Calculations on Sr4PbTe5 (space group I4/m) with HISS yield a calculated minimum vertical band gap of 2.542 eV.

With DFT-PBEsol, we obtain for MgCuPtAl (space group F-43m, cubic) a single-crystal elastic constant C44 of 84.04 GPa, a Drude plasma energy ħω_p averaged over directions of 7.880 eV, a ⟨ρλ⟩ (orientational average) of 8.628 10⁻¹⁶ Ω m² and a polycrystalline Poisson's ratio ν (Hill average) of 0.351.

Calculations on rutile VO2 (space group P42/mnm) (+1.5% biaxial strain in the (110) plane, other dimensions held) with DFT-r2SCAN yield a lowest optical phonon frequency at Γ (imaginary shown as negative) of -321.5 1/cm.

With rMS-RPBEl, we obtain for cobalt cyanamide (space group P6_3/mmc, hexagonal) (-2% biaxial strain in the (0001) plane) a mean atomic volume of 9 Å^3/atom.

With SevenNet-l3i5 (machine-learned potential), we obtain for cuprous nitrate (space group R-3c, rhombohedral) (remark: without LO-TO splitting) a highest-frequency Γ mode without LO–TO splitting of 1161 1/cm.

Calculations on divanadium pentoxide (space group Fdd2, orthorhombic) with DFT-PBEsol yield a calculated band gap of 2.9 eV. When V2O5 (orthorhombic layered (Pmmn)) is measured, the optical gap is 2.3 eV (single crystal, 300 K, transmission EELS).

Calculations on AgAl7 (space group P2/m, monoclinic) with HSEsol+SOC yield a mean atomic volume of 16 Å^3/atom.

Calculations on BaZnIn3 (space group I-4m2, tetragonal) with HISS yield a calculated band gap of 0.0 eV.

Calculations on Mo3Sn (space group P4/mmm, tetragonal) (on the lattice of Ta3Sn) with DFT-r2SCAN yield a calculated band gap of 0.0 eV.

Calculations on Au2In3Sn (space group P-4m2, tetragonal) with DFT-PBEsol yield a formation enthalpy of -0.2 eV/atom.

Calculations on La4SbAs3 (space group Pm-3m, cubic) with DFT (LDA) yield a Hill-averaged shear modulus G_H of 40.17 GPa, an aggregate Young's modulus Y (VRH) of 101.4 GPa, a largest normal-mode wavenumber at the simulation cell's Brillouin-zone center of 173.4 1/cm, a mixing energy relative to LaSb and LaAs in the Fm-3m structure of 36.76 meV per atom, a polycrystalline Poisson's ratio ν (Hill average) of 0.262 and a speed of sound (longitudinal, polycrystalline) of 4.406 km s⁻¹.

Calculations on SrMg5 (space group P6/mmm, hexagonal) with AM05 (remark: without LO-TO splitting) yield a highest-frequency Γ mode without LO–TO splitting of 289 1/cm.

Calculations on RuPt4 (space group I4/m) with MACE-MPA-0 (machine-learned potential) yield a mean atomic volume of 15 Å^3/atom.

Calculations on SrMgZn2F8 (space group Cmmm) (+2.4% biaxial strain in the (001) plane) with DFT-r2SCAN yield a mean atomic volume of 13 Å^3/atom.

With HSE06+D3(BJ), we obtain for VSTe (space group P3m1) a net spin moment of 0.6 μB per atom.

Calculations on Fe3Al2Pb (space group P-6m2, hexagonal) with DFT-r2SCAN yield a theoretical density of 7.214 g/cc, a mean NN distance of 2.521 Å, an a-axis lattice constant of 5.077 Å, a unit cell dimension c of 4.421 Å and an average of the 6 shortest interatomic distances from the Al site of 2.578 Å.

Calculations on Sr2ZnCuO4 (space group Amm2, orthorhombic) with PBEsol+DMFT yield a calculated band gap of 3.8 eV.

Calculations on Ni2CuGa4 (space group I4/mmm, tetragonal) with DFT (LDA) yield a mean atomic volume of 13 Å^3/atom.

With DFT (LDA), we obtain for RbKAg2Se2 (space group P-3m1, trigonal) (remark: doubtful: the gap is so narrow that the bands may be inverted) a m_e* of 0.04 mₑ.

Calculations on Al2NP (space group R3m, rhombohedral) with r2SCAN+D3(BJ) yield an a-axis lattice constant of 3.442 Å, a unit cell dimension c of 17.30 Å, a theoretical density of 2.776 g/cc, a mean NN distance of 2.018 Å, a shortest P–neighbor distance in the first coordination shell of 2.237 Å and a longest P bond length in the first coordination shell of 2.327 Å.

Calculations on KHg2AlS4 (space group I222) (at 0.5 GPa) with DFT-HSE06 yield a calculated minimum vertical band gap of 2.984 eV.

With DFT-r2SCAN, we obtain for wurtzite magnesium selenide (space group P6_3mc, hexagonal) (-1% biaxial strain in the (0001) plane) a mean atomic volume of 26 Å^3/atom.

With DFT-r2SCAN, we obtain for BaHfS3 (space group R-3c) a formation enthalpy of -2.2 eV/atom.

Calculations on titanium monosulphide (space group P-6m2, hexagonal) (+2.25% shear strain between [1-100] and [0001]) with DFT-r2SCAN yield a mean NN distance of 2.450 Å, a shortest S–neighbor distance in the first coordination shell of 2.450 Å and a longest S bond length in the first coordination shell of 2.505 Å.